DFT-PBEsol gives Zr₄V₄SnGe₃ (I4mm) a volume per atom of 17.1 A^3/atom. SevenNet-l3i5 (machine-learned potential) gives LaCuGa (C2/m) a volume per atom of 21.8 A^3/atom. optB86b-vdW predicts that IrRhZnGa (F-43m) (+1.5% biaxial strain in the (110) plane) has a volume per atom of 13.9 A^3/atom. N12 predicts that Na₂BaSrBi₂ (P-4m2) has a volume per atom of 40.9 A^3/atom. PET-OMAD-S (machine-learned potential) gives HgIn₂Te₃Se (Cm) a volume per atom of 33.2 A^3/atom. r²SCAN+D3(BJ) gives ScZnAsO (R-3m) a volume per atom of 15.3 A^3/atom. DFT-r2SCAN gives SrPdSb (P-6m2) (+2% uniaxial strain along [1-100]) a volume per atom of 27.3 A^3/atom. DFT-PBEsol predicts that CdHgSeS (Cc) has a volume per atom of 26.7 A^3/atom. vdW-DF3-opt2 predicts that NbVN (P4/nmm) has a volume per atom of 11.6 A^3/atom. DFT-HSE06 gives cubic perovskite strontium metasilicate a volume per atom of 9.7 A^3/atom. In the lab, SrSiO3 (C2/c) shows a volume of 14.87 Å³/atom (293 K, diffraction). DFT-HSE06 gives Y₂PtAg (Fm-3m) a volume per atom of 22.4 A^3/atom. PET-OMAD-S (machine-learned potential) gives Ti₅Nb₃ (P4/mmm) a volume per atom of 16.8 A^3/atom. DFT-r2SCAN predicts that silicon diselenide (I-42d) has a volume per atom of 26.4 A^3/atom. Measurements on SiSe2 (Ibam) find a volume of 28.25 Å³/atom (diffraction). PET-OMAD-S (machine-learned potential) predicts that GeSi₃ (R-3) (-0.5% uniaxial strain along [0001]) has a volume per atom of 18.6 A^3/atom. DFT-HSE06 gives Zr₂PdAs₃ (P-4m2) a volume per atom of 18.7 A^3/atom. SCAN+rVV10 predicts that ZrIn₂Zn (I4/mmm) has a volume per atom of 20.2 A^3/atom. PET-OMAD-S (machine-learned potential) gives NaLiTa₂S₄ (P-3m1) (-1% biaxial strain in the (0001) plane) a volume per atom of 16.1 A^3/atom. SG4 gives LiSrP (P-6m2) (-2.4% biaxial strain in the (11-20) plane) a volume per atom of 21.0 A^3/atom. MACE-MPA-0 (machine-learned potential) predicts that FeRhCoSi (F-43m) (-1% uniaxial strain along [001]) has a volume per atom of 12.2 A^3/atom. DFT-PBEsol gives Fe₆Co₃Ni (Amm2) a volume per atom of 10.9 A^3/atom. DFT-PBEsol gives Ag2As (P4/nmm) a volume per atom of 18.1 A^3/atom. DFT (LDA) gives Mg₃CdO₄ (Pmmm) a volume per atom of 10.1 A^3/atom. CAM-B3LYP+SOC gives In₂Ti₂O₇ (C2/m) (-3% biaxial strain in the (001) plane) a volume per atom of 13.2 A^3/atom. PET-MAD-S 1.6 (machine-learned potential) predicts that In₄AlAs₅ (Imm2) has a volume per atom of 27.2 A^3/atom. DFT-PBEsol gives TiNb₂Ta₂N₅ (P3m1) a volume per atom of 10.4 A^3/atom. DFT-r2SCAN predicts that EuMn₂P₂ (P-3m1) (remark: doubtful) has a volume per atom of 20.5 A^3/atom. DFT-PBEsol gives cadmium silicon phosphide chalcopyrite (-1% biaxial strain in the (001) plane) a volume per atom of 20.8 A^3/atom. DFT-PBEsol gives Ti₃RuPd₄ (P4/mmm) a volume per atom of 14.7 A^3/atom. DFT-PBEsol gives LaCoNiP₂ (I-4m2) (-1% biaxial strain in the (001) plane) a volume per atom of 15.5 A^3/atom. DFT-r2SCAN predicts that CuZn2Al (I-4m2) has a volume per atom of 13.7 A^3/atom. EAM (force field) gives MoNi₂ (P6/mmm) a volume per atom of 13.1 A^3/atom. DFT-r2SCAN predicts that cinnabar CdTe (P3121) has a volume per atom of 31.5 A^3/atom. Experimentally, CdTe (F-43m) has a volume of 34.01 Å³/atom (diffraction).